{"formula": "MoTiSi4", "sg": "Amm2", "xc": "DFT-r2SCAN", "lattice parameter along the a axis [Å]": 3.545, "b lattice parameter [Å]": 3.466, "lattice parameter c [Å]": 13.82, "calculated density [g cm⁻³]": 5.011, "average nearest-neighbour interatomic distance [Å]": 2.484}
{"formula": "GaBi3O6", "sg": "R3", "xc": "DFT-PBE", "electron band mass [mₑ]": 1.45}
{"formula": "GaIn4B3N8", "sg": "P3m1", "xc": "PET-OMAD-S (machine-learned potential)", "mean atomic volume [Å³ per atom]": 11}
{"formula": "ordered Hf0.75Ti0.25N", "sg": "Cmmm", "case": "+1% biaxial strain in the (100) plane", "xc": "DFT-r2SCAN", "maximum first-shell Hf–neighbour separation r_max [Å]": 2.251, "strain along the (100) plane normal [%]": -0.651}
{"formula": "Cd2CaP2", "sg": "P-3m1", "case": "at 1.5 GPa", "xc": "MACE-MPA-0 (machine-learned potential)", "mean atomic volume [Å³ per atom]": 22, "lab value": "Cd2CaP2 (P-3m1) at ambient pressure: volume = 22.28 Å³/atom (diffraction)"}
{"formula": "LuNi2B2C", "sg": "I4/mmm", "case": "+3% biaxial strain in the (001) plane", "xc": "DFT-PBEsol", "lattice parameter along the a axis [Å]": 3.534, "lattice parameter c [Å]": 10.15, "calculated density [g cm⁻³]": 8.542, "average nearest-neighbour interatomic distance [Å]": 1.846, "smallest first-neighbour distance of nickel [Å]": 2.053, "maximum first-shell Ni–neighbour separation r_max [Å]": 2.053, "lab value": "unstrained LuNi2B2C (I4/mmm): a = 3.463 Å (298 K)"}
{"formula": "TaBiPb2O6", "sg": "P4/mmm", "xc": "DFT-PBEsol", "average DOS within approximately ±0.2 eV of the Fermi level [states/eV per atom]": 0.202}
{"formula": "B2NP", "sg": "R3m", "xc": "WC", "harmonic average of the effective mass of holes over crystal directions [mₑ]": 0.301}